Computed values

r²SCAN gives tetragonal CrMo2SiN2 (space group P4mm, No. 99) a formation energy of -0.22 eV/atom.
WC gives monoclinic Ag4Au5Cu (space group P2/m, No. 10) a near-Fermi-level density of states (DOS, window half-width ≈ 0.2 eV) of 0.267 states/eV per atom.
N12 gives monoclinic MgAg2MnO4 (space group P2/m, No. 10) (-1.5% biaxial strain in the (001) plane) a total magnetic moment per atom of 0.38 Bohr magnetons per atom.
LDA gives hexagonal ordered Zr1.5Ti1.5Sn (space group P-6m2, No. 187) (remark: doubtful: it includes the strain energy of another functional's geometry) a formation energy of -0.32 eV/atom.
GGA-PBEsol gives rhombohedral CsAlS2 (space group R-3m, No. 166) a calculated electronic band gap of 1.86 eV.
When C14H10N4O4 (P-1) at ambient pressure is measured, the volume is 10.53 Å³/atom (298 K, diffraction). rVV10 gives triclinic C14H10N4O4 (space group P-1, No. 2) (at 1 GPa) a V/N of 9.6 A^3/atom.
Experimentally, In0.5Al0.5P (alloy, F-43m) has a smallest direct gap of 2.69 eV (film, 5 K). PBE0@PBE gives tetragonal ordered In0.5Al0.5P (space group P-4m2, No. 115) a calculated electronic band gap of 2.90 eV.
GAM gives monoclinic ordered In0.5Al0.5Te (space group Cm, No. 8) (+1.5% uniaxial strain along [100]) (remark: doubtful: it relaxed to a cell whose proportions differ from the given one's by over 8%) a V/N of 39.3 A^3/atom.
PBEsol+DMFT predicts that rhombohedral MoSi4C5 (space group R3m, No. 160) has a largest persistent d-electron local moment in the paramagnet of 0.111 μ_B, a max. instantaneous d moment of 1.741 μ_B and a quasi-particle mass in units of the bare band mass of 1.123.
HISS gives hexagonal Ti4AlC2O (space group P-6m2, No. 187) (on the lattice of Ti4GaC2O) a near-Fermi-level density of states (DOS, window half-width ≈ 0.2 eV) of 0.251 states/eV per atom.
PET-OMAD-S (machine-learned potential) gives rhombohedral ordered AlP0.8As0.2 (space group R-3m, No. 166) a V/N of 16.3 A^3/atom.
Experiment gives C14H8S2 (P21/c) a volume of 11.53 Å³/atom (293 K, diffraction). rVV10 predicts that monoclinic C14H8S2 (space group P2_1/c, No. 14) has a V/N of 10.7 A^3/atom.